First-principles data

crystal	symmetry	theory	result	experimental value
Cu8Pt3	C2/m	EAM (force field)	G_VRH 50.70 GPa; VRH Young's modulus 137.6 GPa; maximum phonon frequency at Γ (simulation cell) 261.4 1/cm; Poisson's ratio νH in the Hill approximation 0.357; polycrystalline longitudinal elastic wave velocity vl 4.057 km s⁻¹; polycrystalline shear wave velocity 1.912 km s⁻¹	-
Ta2MoCo9	P-3m1, No. 164	EAM (force field)	G_VRH 62.99 GPa; VRH Young's modulus 170.7 GPa; second-order elastic constant C11 318.8 GPa; second-order elastic constant C12 150.1 GPa; second-order elastic constant C13 120.3 GPa; second-order elastic constant C33 342.0 GPa	-
IrPd2AgO6	R3	SevenNet-0 (machine-learned potential)	G_VRH 22.99 GPa; VRH Young's modulus 65.07 GPa; second-order elastic constant C11 194.9 GPa; second-order elastic constant C12 142.4 GPa; second-order elastic constant C13 104.9 GPa; second-order elastic constant C33 126.3 GPa	-
Zr6AlAs2	P-62m, No. 189	PET-OMat-S (machine-learned potential)	G_VRH 51.47 GPa; VRH Young's modulus 134.1 GPa; second-order elastic constant C11 186.5 GPa; second-order elastic constant C12 90.17 GPa; second-order elastic constant C13 82.56 GPa; second-order elastic constant C33 145.7 GPa	-
CaTaNO2	Pmc21	r2SCAN meta-GGA	G_VRH 90.02 GPa; VRH Young's modulus 227.3 GPa; Poisson's ratio νH in the Hill approximation 0.263; polycrystalline longitudinal elastic wave velocity vl 6.316 km s⁻¹; polycrystalline shear wave velocity 3.583 km s⁻¹; Debye temperature (elastic) 509.0 K	-
Y4Ni2SiGe3	Cm	PET-OMat-S (machine-learned potential)	G_VRH 55.66 GPa; VRH Young's modulus 138.9 GPa; maximum phonon frequency at Γ (simulation cell) 295.4 1/cm; energy relative to the composition-weighted average of Y2NiSi2 and Y2NiGe2 in their C2/m forms 6.673 meV atom⁻¹; Poisson's ratio νH in the Hill approximation 0.248; polycrystalline longitudinal elastic wave velocity vl 5.236 km s⁻¹	-
Mo2WPt6Cu2Ni	Amm2, No. 38	EAM (force field)	G_VRH 44.04 GPa; VRH Young's modulus 122.8 GPa; maximum phonon frequency at Γ (simulation cell) 207.8 1/cm; energy relative to the composition-weighted average of Mo2WPt6Cu3 and Mo2WPt6Ni3 in their Cmmm forms 1.070 meV atom⁻¹; Poisson's ratio νH in the Hill approximation 0.394; polycrystalline longitudinal elastic wave velocity vl 3.896 km s⁻¹	-
Ge8SnSi	Cm, No. 8	PET-MAD-S 1.6 (machine-learned potential)	G_VRH 36.28 GPa; VRH Young's modulus 90.73 GPa; maximum phonon frequency at Γ (simulation cell) 374.7 1/cm; energy relative to the composition-weighted average of Ge4Si and Ge4Sn in their C2/m forms 10.68 meV atom⁻¹; Poisson's ratio νH in the Hill approximation 0.251; Vickers hardness predicted by an empirical model 5.478 GPa	-
Ba2AgIn2	C2/m, No. 12	PET-OMAD-S (machine-learned potential)	G_VRH 13.84 GPa; VRH Young's modulus 36.07 GPa; Poisson's ratio νH in the Hill approximation 0.303; polycrystalline longitudinal elastic wave velocity vl 2.753 km s⁻¹; polycrystalline shear wave velocity 1.463 km s⁻¹; Debye temperature (elastic) 154.2 K	-
MgYCoCu3	R3m, No. 160	SevenNet-l3i5 (machine-learned potential)	G_VRH 41.59 GPa; VRH Young's modulus 111.1 GPa; maximum phonon frequency at Γ (simulation cell) 282.4 1/cm; energy relative to the composition-weighted average of MgYCu4 and MgYCo4 in their F-43m forms 18.33 meV atom⁻¹; Poisson's ratio νH in the Hill approximation 0.335; polycrystalline longitudinal elastic wave velocity vl 5.054 km s⁻¹	-
Sr2Mn2SnO8	C2/m, No. 12	PET-OMat-S+D3(BJ) (machine-learned potential)	G_VRH 45.52 GPa; VRH Young's modulus 120.7 GPa; Poisson's ratio νH in the Hill approximation 0.325; polycrystalline longitudinal elastic wave velocity vl 5.942 km s⁻¹; polycrystalline shear wave velocity 3.023 km s⁻¹; Debye temperature (elastic) 422.2 K	-
HfNb3CN2	Imm2	MACE-MPA-0 (machine-learned potential)	G_VRH 113.3 GPa; VRH Young's modulus 296.4 GPa; Poisson's ratio νH in the Hill approximation 0.308; polycrystalline longitudinal elastic wave velocity vl 6.589 km s⁻¹; polycrystalline shear wave velocity 3.471 km s⁻¹; Debye temperature (elastic) 497.3 K	-
Y5GaAl4	P4/mmm, No. 123	MACE-MPA-0 (machine-learned potential)	G_VRH 35.89 GPa; VRH Young's modulus 90.72 GPa; second-order elastic constant C11 90.48 GPa; second-order elastic constant C12 50.69 GPa; second-order elastic constant C13 51.34 GPa; second-order elastic constant C33 88.70 GPa	-
Ga2AsBi	I-42d, No. 122	PET-OMat-S (machine-learned potential)	G_VRH 27.65 GPa; VRH Young's modulus 68.46 GPa; second-order elastic constant C11 69.46 GPa; second-order elastic constant C12 30.89 GPa; second-order elastic constant C13 30.90 GPa; second-order elastic constant C33 67.58 GPa	-
Ba2TiSnO6	P4/mmm	HSE06 hybrid DFT	G_VRH 109.9 GPa; VRH Young's modulus 273.4 GPa; second-order elastic constant C11 332.2 GPa; second-order elastic constant C12 94.27 GPa; second-order elastic constant C13 111.6 GPa; second-order elastic constant C33 304.5 GPa	-
ZrRuRhGa	F-43m	PET-OMat-S (machine-learned potential)	G_VRH 89.09 GPa; VRH Young's modulus 230.2 GPa; second-order elastic constant C11 302.3 GPa; second-order elastic constant C12 125.4 GPa; second-order elastic constant C44 89.54 GPa; Poisson's ratio νH in the Hill approximation 0.292	-
SrAgBi	F-43m, No. 216	DFT (PBEsol)	G_VRH 21.26 GPa; VRH Young's modulus 55.12 GPa; second-order elastic constant C11 76.30 GPa; second-order elastic constant C12 29.61 GPa; second-order elastic constant C44 19.97 GPa; Poisson's ratio νH in the Hill approximation 0.297	-
BaPt4Si4	I4/m, No. 87	MACE-MPA-0 (machine-learned potential)	G_VRH 58.18 GPa; VRH Young's modulus 153.0 GPa; second-order elastic constant C11 198.5 GPa; second-order elastic constant C12 98.02 GPa; second-order elastic constant C13 91.50 GPa; second-order elastic constant C33 293.4 GPa	-
α-quartz germanium dioxide	P3221, No. 154	r2SCAN meta-GGA	G_VRH 26.05 GPa; VRH Young's modulus 65.23 GPa; second-order elastic constant C11 64.09 GPa; second-order elastic constant C12 25.93 GPa; second-order elastic constant C13 28.71 GPa; second-order elastic constant C33 113.6 GPa	C11 68.1 GPa (single crystal, Brillouin scattering), C12 22 GPa (single crystal, Brillouin scattering), C13 32 GPa (single crystal, Brillouin scattering), C33 118 GPa (single crystal, Brillouin scattering); GeO2 (amorphous): Young's modulus 43 GPa; GeO2 (amorphous, vitreous): shear modulus 18.1 GPa (298 K)
Fe3Ge2	R-3m, No. 166	MACE-MPA-0 (machine-learned potential)	G_VRH 60.57 GPa; VRH Young's modulus 153.2 GPa; second-order elastic constant C11 227.9 GPa; second-order elastic constant C12 105.2 GPa; second-order elastic constant C13 36.73 GPa; second-order elastic constant C33 186.7 GPa	-
Cd4HgS2Te2Se	Cm, No. 8	Stillinger-Weber (force field)	G_VRH 25.68 GPa; VRH Young's modulus 65.96 GPa; maximum phonon frequency at Γ (simulation cell) 352.9 1/cm; energy relative to the composition-weighted average of Cd4HgS2Se3 and Cd4HgS2Te3 in their Cm forms -0.447 meV atom⁻¹; Poisson's ratio νH in the Hill approximation 0.284; polycrystalline longitudinal elastic wave velocity vl 3.756 km s⁻¹	-
chromium thiophosphate	C2/m, No. 12	rVV10	G_VRH 19.68 GPa; VRH Young's modulus 49.43 GPa; maximum atom-resolved spin moment 2.717 Bohr magnetons; Poisson's ratio νH in the Hill approximation 0.256	ordered moment 2.8 μB (for Cr, 3 K, neutron powder diffraction)
Y3Al2S6	C2/m, No. 12	PET-MAD-S 1.6 (machine-learned potential)	G_VRH 44.12 GPa; VRH Young's modulus 107.8 GPa; maximum phonon frequency at Γ (simulation cell) 326.1 1/cm; energy relative to the composition-weighted average of Al5S6 and Y5S6 in their C2/m forms 95.38 meV atom⁻¹; Poisson's ratio νH in the Hill approximation 0.222; polycrystalline longitudinal elastic wave velocity vl 5.737 km s⁻¹	-
Ca6Ir6Al2Ga	Immm, No. 71	PET-OMat-S (machine-learned potential)	G_VRH 39.02 GPa; VRH Young's modulus 102.4 GPa; maximum phonon frequency at Γ (simulation cell) 363.3 1/cm; energy relative to the composition-weighted average of Ca2Ir2Ga and Ca2Ir2Al in their Immm forms -0.323 meV atom⁻¹; Poisson's ratio νH in the Hill approximation 0.312; polycrystalline longitudinal elastic wave velocity vl 4.203 km s⁻¹	-
W3Mo3Al2	R32, No. 155	EAM (force field)	G_VRH 111.6 GPa; VRH Young's modulus 293.9 GPa; second-order elastic constant C11 409.3 GPa; second-order elastic constant C12 188.0 GPa; second-order elastic constant C13 206.1 GPa; second-order elastic constant C33 389.6 GPa	-
ScRu2P2	I4/mmm, No. 139	PET-OMat-S (machine-learned potential)	G_VRH 90.74 GPa; VRH Young's modulus 233.8 GPa; second-order elastic constant C11 327.6 GPa; second-order elastic constant C12 137.0 GPa; second-order elastic constant C13 102.5 GPa; second-order elastic constant C33 318.1 GPa	-
LiCdInTe2Se	P1, No. 1	DFT (PBEsol)	G_VRH 12.28 GPa; VRH Young's modulus 32.46 GPa; energy relative to the composition-weighted average of LiCdInSe3 and LiCdInTe3 in their Cm forms -9.302 meV atom⁻¹; Poisson's ratio νH in the Hill approximation 0.321; polycrystalline longitudinal elastic wave velocity vl 3.010 km s⁻¹; polycrystalline shear wave velocity 1.544 km s⁻¹	-
BaAsP2	P-1, No. 2	DFT (PBEsol)	G_VRH 24.17 GPa; VRH Young's modulus 61.45 GPa; maximum phonon frequency at Γ (simulation cell) 431.1 1/cm; energy relative to the composition-weighted average of BaP3 and BaAs3 in their C2/m forms 11.86 meV atom⁻¹; Poisson's ratio νH in the Hill approximation 0.271; polycrystalline longitudinal elastic wave velocity vl 4.096 km s⁻¹	-
Cd2Ge2P3As	C2	PET-OMat-S+D3(BJ) (machine-learned potential)	G_VRH 33.53 GPa; VRH Young's modulus 86.13 GPa; Poisson's ratio νH in the Hill approximation 0.284; polycrystalline longitudinal elastic wave velocity vl 4.782 km s⁻¹; polycrystalline shear wave velocity 2.626 km s⁻¹; Debye temperature (elastic) 306.6 K	-
Fr2Tl3I5	C2/m	DFT (PBEsol)	G_VRH 4.34 GPa; VRH Young's modulus 11.65 GPa; Poisson's ratio νH in the Hill approximation 0.342; polycrystalline longitudinal elastic wave velocity vl 1.761 km s⁻¹; polycrystalline shear wave velocity 0.863 km s⁻¹	-
Zn4Hg4SeSTe6	Cm, No. 8	PET-OMat-S (machine-learned potential)	G_VRH 16.24 GPa; VRH Young's modulus 42.90 GPa; maximum phonon frequency at Γ (simulation cell) 239.5 1/cm; energy relative to the composition-weighted average of Zn2Hg2SeTe3 and Zn2Hg2STe3 in their P3m1 forms -0.427 meV atom⁻¹; Poisson's ratio νH in the Hill approximation 0.321; polycrystalline longitudinal elastic wave velocity vl 3.087 km s⁻¹	-
PdAu4	I4/m, No. 87	PET-OMAD-S (machine-learned potential)	G_VRH 31.17 GPa; VRH Young's modulus 88.19 GPa; second-order elastic constant C11 206.5 GPa; second-order elastic constant C12 151.0 GPa; second-order elastic constant C13 158.3 GPa; second-order elastic constant C33 197.9 GPa	-